We ran Stillinger-Weber (force field) on Cd5S2Te3 [Imm2] and found that its V/N is 30.0 Å³/atom.
When In2 Mg1 Pd3 [P-3m1] is calculated with OFR2, the near-Fermi-level density of states (DOS, window half-width ≈ 0.4 eV) is 0.357 states/eV per atom and the alloy formation enthalpy from the Pm-3m parent compounds PdIn and PdMg is -45.99 meV/atom.
When zirconium carbosulfide [R3m] is calculated with SCAN (remark: doubtful: the average over energy may be far from the value at the Fermi level itself, and can even change the other way), the near-Fermi-level density of states (DOS, window half-width ≈ 0.2 eV) is 0.115 states/eV per atom.
When ScPd2Ga [P4/mmm] is calculated with DFT-HSE06, the V/N is 16.3 Å³/atom. Measurements on ScPd2Ga (Fm-3m) find a volume of 15.97 Å³/atom (diffraction).
We ran DFT-r2SCAN on As1 Ga4 N2 P1 [I-42m] and found that its enthalpy of formation is -0.27 eV/atom.
When Al1 Ba1 Hf1 Ir1 [F-43m] is calculated with DFT-PBEsol, the V/N is 19.8 Å³/atom.
We ran PET-OMat-S (machine-learned potential) on Ga2AlIn2As5 [R3m] and found that its bulk modulus K is 55 GPa.
We ran DFT-r2SCAN on ordered In0.5Ga0.5P [R-3m] and found that its cell parameter a is 3.996 Å, its unit cell dimension c is 40.12 Å, its ρ is 4.426 g cm⁻³, its mean nearest-neighbour distance is 2.344 Å and its mean P NN distance is 2.201 Å.